Computed values

BLYP predicts that CaGaC (calcium gallium carbide) [No. 129] has a volume of 18.9 Å³/atom.

GW (G₀W₀@PBE) gives HgZn2S3 (mercury zinc sulfide) [No. 156] a calculated band-gap energy of 1.43 eV.

PET-MAD-S 1.6 (machine-learned potential) predicts that Nb4Ru2CN [No. 164] has a formation energy of -0.54 eV atom⁻¹.

PBEsol gives B11 ZrAg a mean density of states in a window of roughly ±0.2 eV centred on E_F of 0.555 states/eV per atom, a mean carrier speed at the Fermi energy of 5.032 10⁵ m/s, a G_VRH of 53.40 GPa, a modulus of elasticity (Hill average) of 139.7 GPa, an elastic stiffness coefficient c11 of 163.0 GPa and an elastic stiffness coefficient c12 of 101.0 GPa.

PBE gives B1 sodium chloride (at 8 GPa) a direction-averaged hole mass m_h (harmonic mean) of 1.107 m₀.

PBE gives B4AsN3 [No. 215] a calculated band-gap energy of 0.74 eV.

r²SCAN gives B2 PdCu [No. 221] (+2.4% biaxial strain in the (001) plane) (remark: without LO-TO splitting) an ω_max(Γ) of 212 cm^-1.

SevenNet-l3i5 (machine-learned potential) predicts that Mo2NbCN2 [No. 107] (remark: doubtful: it relaxed to a cell whose proportions differ from the given one's by over 8%) has a formation energy of -0.43 eV atom⁻¹.

PBEsol gives antifluorite lithium telluride (+2.4% uniaxial strain along [111]) a volume of 22.7 Å³/atom. In the lab, unstrained Li2Te (Fm-3m) shows a volume of 22.93 Å³/atom (diffraction).

PBEsol gives Ti2CAs [No. 166] a Debye temperature (elastic) of 396.3 K.

PBEsol predicts that intermetallic TaWTi2 [No. 216] has an elastic stiffness coefficient c12 of 153.9 GPa, an elastic stiffness coefficient c44 of 55.62 GPa, a largest atomic spin magnetic moment of 0.102 μB, an intraband plasma frequency ω_p (isotropic average) of 6.833 eV, a (ρλ)_avg over directions of 4.541 10⁻¹⁶ Ω m² and a VRH Poisson's ratio of 0.375.

PET-MAD-S 1.6 (machine-learned potential) predicts that barium [No. 139] has an E − E_bcc of -1.05 meV atom⁻¹.